First-principles data

At the DFT (r2SCAN) level, Mn3GaC (Pm-3m) shows a maximum local magnetic moment of 3.07 Bohr magnetons, a μ_0M_s of 0.00 T, an unsigned degree of spin polarisation at E_F of 0.0 % and a lowest energy among non-FM spin configurations, referenced to FM of -16 meV per magnetic atom. Measurements on it find an ordered moment of 1.8 μB (cubic, for Mn, 4.2 K) and a saturation moment per atom of 0.6622 μB (powder, in a saturating field, 4.2 K, high-field magnetisation).
At the hybrid DFT (HSE06) level, ScGa3O6 (R3) shows a theoretical direct band gap of 5.32 eV.
At the r²SCAN+rVV10 level, zinc hexafluoroantimonate (ZnSb2F12) (R-3) shows a magnetization M of 0.00 Bohr magnetons per atom.
At the hybrid DFT (HSE06) level, gamma-BIBO shows a theoretical bandgap energy of 4.93 eV. Measurements on BiB3O6 (C2) find a band gap of 4.55 eV (single crystal).